Computed values

With PBEsol, we obtain for K2Mg2SbP (P4mm) (1 + 1 superlattice) (remark: doubtful) a harmonic average of the effective mass of holes over crystal directions of 0.555 mₑ.
With PBEsol+DMFT, we obtain for NdNi4In (F-43m) a largest long-lived d-shell local moment in the paramagnetic state of 0.092 μB, a max. d-shell μ_inst of 1.012 μB and a quasiparticle mass enhancement of 1.496.
Calculations on BaSnZr2O6 (Imm2) with AM05 yield a one-third of the trace of the high-frequency dielectric tensor of 5.407 and a static refractive index n(0) averaged over directions of 2.325.
With HSE06, we obtain for MoSnS2Te2 (C2) an atomic volume of 41 Å^3/atom.
Calculations on Sn4STe3 (C2/m) (on the lattice of Pb4STe3) with HSE06 yield a calculated bandgap energy of 0.4 eV.
Calculations on MgCdHg2Se4 (Pm) with r2SCAN+D3(BJ)-ATM yield a harmonic average of the effective mass of holes over crystal directions of 0.216 mₑ.
Calculations on La2ZnSi (Amm2) with PBEsol yield a bulk modulus B_0 of 56 GPa.
Calculations on ZnGa2GeN4 (Pm) with PBEsol (remark: doubtful) yield a one-third of the trace of the high-frequency dielectric tensor of 6.253 and a static refractive index n(0) averaged over directions of 2.501.
With HISS, we obtain for ZnYScAl (F-43m) an atomic volume of 21 Å^3/atom.
With MACE-MPA-0 (machine-learned potential), we obtain for Ta2Pb (Cmcm) (remark: without LO-TO splitting) a maximum zone-center phonon frequency (no LO-TO splitting) of 135 cm^-1.
With PBEsol, we obtain for Rb2AuBr (Fm-3m) a formation energy from the elements of -0.9 eV atom⁻¹.
Calculations on Ba2N2Te (C2/m) with r2SCAN yield an atomic volume of 28 Å^3/atom.
Calculations on MgLaNiSi2 (I-4m2) with PBEsol yield a bulk resistivity at room temperature of 17 μΩ cm.
Calculations on SrPtGe3 (I4mm) (+1.2% uniaxial strain along [001]) with HSE06 (remark: without LO-TO splitting) yield a maximum zone-center phonon frequency (no LO-TO splitting) of 219 cm^-1.
With Tersoff (force field), we obtain for BeO (F-43m) an atomic volume of 7 Å^3/atom. Experimentally, BeO (P63mc) has a volume of 6.90 Å³/atom (diffraction).
With HSE06, we obtain for In3AuBi4 (I-42m) a bulk modulus B_0 of 39 GPa.